## CsSrCl3 (Pnma)
r²SCAN+rVV10 results
remark: without LO-TO splitting
highest optical phonon frequency at Γ: 250 cm⁻¹

## Li2MgF4 (Pbam)
r2SCAN meta-GGA results
remark: without LO-TO splitting
highest optical phonon frequency at Γ: 602 cm⁻¹

## HfZrO4 (P-4m2)
r2SCAN meta-GGA results
remark: without LO-TO splitting
highest optical phonon frequency at Γ: 660 cm⁻¹

## Pb4MgIn2O8 (P-1)
r2SCAN meta-GGA results
remark: without LO-TO splitting
highest optical phonon frequency at Γ: 592 cm⁻¹

## LiCaVO4 (Imma)
r2SCAN meta-GGA results
remark: without LO-TO splitting
highest optical phonon frequency at Γ: 856 cm⁻¹

## TbScTa2O8 (P2)
r2SCAN meta-GGA results
remark: without LO-TO splitting
highest optical phonon frequency at Γ: 824 cm⁻¹

## CaZn(SeCN)4 (I-4)
r2SCAN meta-GGA results
remark: without LO-TO splitting
highest optical phonon frequency at Γ: 2171 cm⁻¹

## YTeCl (Pmmn)
r²SCAN+D4 results
remark: without LO-TO splitting
highest optical phonon frequency at Γ: 242 cm⁻¹

## LiPbLaSe3 (Imm2)
r²SCAN+rVV10 results
remark: without LO-TO splitting
highest optical phonon frequency at Γ: 184 cm⁻¹

## Cs2Cd2W3O12 (R3)
r2SCAN meta-GGA results
remark: without LO-TO splitting
highest optical phonon frequency at Γ: 1002 cm⁻¹

## RbLiSiO3 (Cc)
r2SCAN meta-GGA results
remark: without LO-TO splitting
highest optical phonon frequency at Γ: 1029 cm⁻¹

## LiZnSi2P (R3m)
r2SCAN meta-GGA results
remark: without LO-TO splitting
highest optical phonon frequency at Γ: 513 cm⁻¹

## beta-disodium disulfide (P63/mmc)
r2SCAN meta-GGA results
remark: without LO-TO splitting
highest optical phonon frequency at Γ: 450 cm⁻¹
experiment: highest zone-centre phonon = 450 cm⁻¹ (powder, Raman)

## soda ash (C2/c)
r2SCAN meta-GGA results
remark: without LO-TO splitting
highest optical phonon frequency at Γ: 1456 cm⁻¹
experiment: Na2CO3 (C2/m): highest zone-centre phonon = 1425 cm⁻¹ (film, 80 K, infrared absorption)

## BiThO3(IO3) (P21/c)
r²SCAN+D4 results
remark: without LO-TO splitting
highest optical phonon frequency at Γ: 782 cm⁻¹

## sodium tetrachlorogallate (I-4)
r²SCAN+rVV10 results
remark: without LO-TO splitting
highest optical phonon frequency at Γ: 371 cm⁻¹